{"compound": "WMoO6", "space_group": "P4mm", "system": "at 3 GPa", "method": "PBE", "dilatation ΔV/V [%]": -2.536}
{"compound": "AlGa2P2N", "space_group": "No. 156", "system": "-1.5% equibiaxial strain in (11-20), other strain components zero", "method": "MACE-MPA-0+D3(BJ) (machine-learned potential)", "E_strain [meV/atom]": 5.738, "average in-plane stress (tensile positive) [GPa]": -3.731}
{"compound": "Sc2CdO4", "space_group": "No. 160", "method": "PBEsol", "calculated density [g/cm³]": 4.755, "average nearest-neighbor distance [angstrom]": 2.059, "unit-cell parameter a [angstrom]": 6.316, "c [angstrom]": 16.15, "average distance from the Sc site to its first coordination shell [angstrom]": 2.092}
{"compound": "wurtzite InAs", "space_group": "No. 186", "method": "PET-OMat-S (machine-learned potential)", "bulk elastic modulus [GPa]": 48, "measured": "InAs (cubic, F-43m): bulk modulus = 58 GPa"}
{"compound": "Bi", "space_group": "No. 194", "method": "PBE", "volume [A^3/atom]": 31.6, "measured": "Bi (R-3m): volume = 35.38 Å³/atom (diffraction)"}
{"compound": "InGaO3", "space_group": "R3c", "system": "-1.5% biaxial strain in the (11-20) plane", "method": "PW91", "me* [m₀]": 0.16}
{"compound": "Sn4PtTe10", "space_group": "P-3m1", "system": "at 2 GPa", "method": "rev-vdW-DF2", "volume [A^3/atom]": 28.7}
{"compound": "AlGaO3", "space_group": "No. 160", "system": "+1% equibiaxial strain in (0001)", "method": "PBE+D4", "hole effective mass (harmonic mean over directions) [m₀]": 0.745, "E_strain [meV/atom]": 2.817, "average in-plane stress (tensile positive) [GPa]": 4.625}
{"compound": "MoSnW2Se4Te4", "space_group": "No. 8", "system": "-1% equibiaxial strain in (100)", "method": "rev-vdW-DF2", "largest Mo–ligand distance in the first coordination shell [angstrom]": 2.944, "lattice strain perpendicular to the (100) planes [%]": 0.719}
{"compound": "Zr2PbBaO6", "space_group": "No. 38", "method": "MACE-MPA-0 (machine-learned potential)", "volume [A^3/atom]": 15.3}
{"compound": "PtRu", "space_group": "No. 123", "method": "PBEsol", "min. optical phonon freq. at Γ (imag. as negative) [cm-1]": 163.8}
{"compound": "Ag3Li", "space_group": "No. 194", "system": "+3% equibiaxial strain in (0001), other strain components zero", "method": "PBE", "density of states at the Fermi level [states/eV per atom]": 0.303, "E_strain [meV/atom]": 15.47, "average in-plane stress (tensile positive) [GPa]": 4.356}